Simulation summary

* Nb5Ge (space group P-62m): DFT-r2SCAN density 8.363 g/cm³, mean distance to the nearest neighbour 2.870 Å, lattice constant a 4.997 Å, lattice constant c 4.932 Å, mean distance from the Nb site to its 12 nearest neighbours 2.932 Å
* Sc2Rh4Zn2B (space group I4/mmm): MACE-MPA-0 (machine-learned potential) volume 14.5 Å³/atom
* KPtH3 (space group P6_3/mmc): DFT-r2SCAN (remark: without LO-TO splitting) top optical phonon 1555 cm-1
* TaSe2 (space group R-3m): HSE06+D3(BJ) density of states within about 0.2 eV of the Fermi level 0.426 states/eV per atom, mean Fermi velocity 6.269 10⁵ m/s
* GeSc2Se2Te2 (space group R-3m): WC density of states within about 0.2 eV of the Fermi level 0.861 states/eV per atom
* CBrN (space group R3m): MACE-MPA-0+D3(BJ) (machine-learned potential) volume 26.4 Å³/atom
* CaP2S4 (space group I4/m): mBEEF (remark: doubtful: the gap is so narrow that the bands may be crossed or inverted) computed smallest direct gap 0.286 eV
* TlBiSTe (space group R3m): SevenNet-0 (machine-learned potential) bulk modulus 27 GPa
* ordered TiPtSe2.5Te1.5 (space group P3m1): r2SCAN+D3(BJ) (remark: doubtful: it includes the strain energy of another functional's geometry) energy of formation -0.77 eV/atom
* ordered In0.6Al0.4P0.2Sb0.8 (space group C2), +1.5% (001) biaxial strain: DFT-r2SCAN computed band gap 0.69 eV
* Zr2TiWSi4 (space group Pm): LAK (remark: doubtful: it includes the strain energy of another functional's geometry) energy of formation -0.54 eV/atom
* C3H3BrN2Se3 (space group P2_1/m): DFT (LDA) hole mass (harmonic mean over directions) 1.237 m_e
* NbCu7 (space group Fm-3m): DFT-PBEsol density of states within about 0.2 eV of the Fermi level 0.677 states/eV per atom, spin polarisation near the Fermi level 23.38 %, shear modulus (Hill average) 58.24 GPa, Young's modulus (Hill average) 155.8 GPa, elastic constant C11 202.3 GPa, elastic constant C12 138.9 GPa
* SrClI (space group C2/m): rev-vdW-DF2 energy of formation -2.37 eV/atom
* ordered In0.5Ga0.5Se0.75S0.25 (space group Fmm2): DFT-r2SCAN energy of formation -0.60 eV/atom
* Hf3FeCo2 (space group P-3m1): DFT-PBEsol lattice constant a 4.413 Å, lattice constant c 10.80 Å, density 12.93 g/cm³, mean distance to the nearest neighbour 2.693 Å
* MoAl2 (space group P6_422): RPA@r2SCAN energy of formation -0.18 eV/atom
* MnSb4Se7 (space group C2/m), parallel (FM) spin order: DFT-PBEsol largest spin moment on one atom 4.091 μB
* Cu3AuS2 (space group R32), +4.5% strain along the [0001] axis, no transverse cell relaxation: N12-SX computed smallest direct gap 2.256 eV
* FePdNi (space group Amm2): TM net moment 1.31 μB/atom
* MnOF (space group P4_12_12): DFT-HSE06 (remark: not the ground state) computed band gap 2.16 eV
* Rh2ZnPdBi8 (space group Fmmm): DFT-PBEsol volume 25.4 Å³/atom
* Li2Sn2Se3 (space group C2/m): DFT (LDA) energy of formation -0.77 eV/atom
* La3YLu2O9 (space group P3m1), -1% (10-10) biaxial strain: DFT-HSE06 computed smallest direct gap 5.418 eV
* RbAlBiH (space group R3m): PET-OMAD-S (machine-learned potential) (remark: without LO-TO splitting) top optical phonon 1540 cm-1
* Nb3SiC (space group Cmcm): DFT-PBEsol energy of formation -0.73 eV/atom
* Ag2SiTe3 (space group Imm2), under uniaxial strain of +1.5% in the [100] direction: SCAN+rVV10 energy relative to the unstrained cell 0.628 meV/atom, uniaxial stress, positive in tension 0.673 GPa
* Ag2CdSnSe3Te (space group Cm): DFT-r2SCAN shear modulus (Hill average) 12.94 GPa, Young's modulus (Hill average) 35.57 GPa, Poisson's ratio (Hill average) 0.374, longitudinal speed of sound in a polycrystal 3.350 km/s, transverse speed of sound in a polycrystal 1.503 km/s, elastic Debye temperature 163.6 K
* Hf3Pt (space group Pm-3n): optB88-vdW density of states within about 0.2 eV of the Fermi level 1.118 states/eV per atom
* Sr2UCdO6 (space group Fm-3m): DFT-HSE06 volume 15.5 Å³/atom
* Sr2CaGa2As4 (space group C2/m): DFT-r2SCAN (remark: doubtful: the gap is so narrow that the bands may be crossed or inverted) computed smallest direct gap 0.113 eV
* Co2P (space group Fm-3m): MS0 volume 11.0 Å³/atom; vs lab value: Co2P (Pnma): volume 10.92 Å³/atom (diffraction)